DFT-PBEsol predicts that Ni$_{2}$PtPd (space group C2/m, #12) (-3% biaxial strain parallel to (001)) has a lattice constant a of 8.235 Å, a lattice constant b of 2.586 Å, a lattice constant c of 4.752 Å, a density of 13.92 g/cm³, a mean distance to the nearest neighbour of 2.530 Å and a shortest distance from Pt to its first shell of neighbours of 2.530 Å.
DFT-PBEsol gives Ba$_{2}$TiNbO$_{6}$ (space group P4/mmm, #123) a lattice constant a of 4.027 Å, a lattice constant c of 8.041 Å, a density of 6.513 g/cm³, a mean distance to the nearest neighbour of 2.166 Å, a shortest distance from Ti to its first shell of neighbours of 2.005 Å and a longest distance from Ti to its first shell of neighbours of 2.014 Å.
PBE+U predicts that NiTlOF$_{3}$ (space group P2$_{1}$, #4) has a lattice constant a of 5.649 Å, a lattice constant b of 5.017 Å, a lattice constant c of 5.943 Å and a β of the conventional cell of 104.0 °.
rev-vdW-DF2 predicts that orthorhombic germanium(II) sulfide (+3.6% biaxial strain parallel to (100)) has a lattice constant a of 10.41 Å, a lattice constant b of 3.820 Å, a lattice constant c of 4.433 Å, a density of 3.945 g/cm³, a mean distance to the nearest neighbour of 2.449 Å and a shortest distance from S to its first shell of neighbours of 2.449 Å. In the lab, GeS (Pnma) shows a = 10.44, b = 3.65, c = 4.3 Å (diffraction, on the paper's own axes). In the lab, unstrained GeS (Pnma) shows a density of 4.24 g/cm³ (single crystal, 298 K).